Calculated properties

PBE run on Li8HfO6 (R-3), substitutional N on the O site (NO), 8.33% N doping finished: total spin moment per cell = 0.999 Bohr magnetons, maximum spin magnetic moment on a single atom = 0.504 Bohr magnetons
MACE-MPA-0 (machine-learned potential) run on B2 AuMg (Pm-3m), neutral N interstitial, 32-atom cell, Au-rich finished: defect formation enthalpy ΔH_f = 1.15 eV
r2SCAN run on lanthanum aluminate (LaAlO3) (Imma), substitutional Zn on the Al site (ZnAl), 1/8 substitution finished: energy of substitution = 6.67 eV
PBE+D3(BJ) run on Bi4Sb2Te9 (C2/m), sheet, number of layers: 1 finished: electron affinity = 4.28 eV
PBE run on Mg4GeSiO8 (P3m1), neutral Mg vacancy (site 2 of 2), 28-atom cell, from the pure elements (remark: doubtful: it includes the strain energy of another functional's geometry) finished: defect formation enthalpy ΔH_f = 10.34 eV
LDA run on LaYNb2O8 (C2) finished: average electron effective mass = 1.23 m_0
HSE06@PBE run on zincblende gallium phosphide (110) (F-43m), 3.8 Å thin film finished: electron affinity = 3.48 eV [observed: electron affinity = 3.45 eV (single crystal, (110) face, cleaved surface, approximate preliminary value, photoemission)]
LDA run on ZrVSe2Te2 (Pm) finished: magnetization M = 0.18 Bohr magnetons per atom
RPBE+D3 run on alpha-quartz silica (0001) (P3_221), 7.3 Å thin film finished: ionisation energy = 8.38 eV [observed: SiO2 (amorphous): ionisation energy = 9.4 eV]
r2SCAN run on YScInN3 (P3m1), substitutional Hf on the Sc site (HfSc), 1/4 substitution finished: cell parameter a = 3.326 Å, c-axis length = 8.066 Å, average bond length at the dopant site (6 nearest neighbors) = 2.255 Å, ΔV_atom/V_atom = -0.249 %
r²SCAN+D3(BJ) run on SnPtS4 (C2/m), sheet, number of layers: 2 finished: average electron effective mass = 0.50 m_0
PBE run on TiNbRu2 (P4/mmm), (110) surface, 4.3 Å film (remark: doubtful) finished: density of states within about 0.2 eV of the Fermi energy = 0.815 states/eV per atom
BLYP run on Y2Sc2AlPN4 (Imm2), neutral Sc vacancy (6-fold site), 30-atom cell (remark: doubtful) finished: calculated largest E_g near the Fermi energy = 0.637 eV
PBEsol run on iron palladium (FePd) (P6_3/mmc) finished: longitudinal acoustic velocity (polycrystalline average) = 5.325 km/s, transverse elastic wave velocity in the polycrystal = 2.651 km/s, elastic Debye temperature θ_D = 374.3 K
PBE run on KCu4As2 (R-3m), substitutional Sn on the As site (SnAs), 1/8 substitution finished: density of states within about 0.4 eV of the Fermi energy = 0.273 states/eV per atom
revPBE+D3 run on In2Ga2SSe3 (P3m1), substitutional P on the S site (PS), 1/4 substitution (remark: doubtful) finished: total spin moment per cell = 0.390 Bohr magnetons, maximum spin magnetic moment on a single atom = 0.036 Bohr magnetons
r2SCAN run on 2H-silver (0001), 11.8 Å thin film finished: mean nearest-neighbor separation = 2.900 Å, height difference between the highest and lowest nuclei in the film = 9.466 Å, min. internuclear distance = 2.897 Å
HSE06@PBE run on gallium(II) sulfide (GaS) (P6_3mc), sheet, number of layers: 3 finished: calculated direct gap E_g,dir = 2.950 eV [observed: bulk GaS (P63/mmc): smallest direct gap = 2.79 eV (powder, diffuse reflectance)]
vdW-DF run on AuAg (11-20) (R-3m), 7.2 Å thin film finished: workfunction = 4.62 eV
RPBE run on ScInAl2N4 (R3m) finished: calculated largest E_g near the Fermi energy = 1.617 eV, calculated occupied-unoccupied gap = 1.617 eV
PET-MAD-S 1.6+D3(BJ) (machine-learned potential) run on Re3S4Cl (P-1) finished: compression modulus = 33 GPa
LAK run on tellurium (Te) (Pm-3m) finished: density of states within about 0.4 eV of the Fermi energy = 0.590 states/eV per atom
PBE run on ScBiSSeTe, neutral Se-on-S antisite (next to 2 Bi and 4 Sc) in a sheet, 20-atom cell (remark: doubtful) finished: electron affinity = 4.82 eV
PBE run on HfZr3Nb2C3N3 (Pm) finished: density of states within about 0.4 eV of the Fermi energy = 0.278 states/eV per atom, formation energy referenced to the Pm phases of Hf4Nb2C3N3 and Zr4Nb2C3N3 = 2.529 meV per atom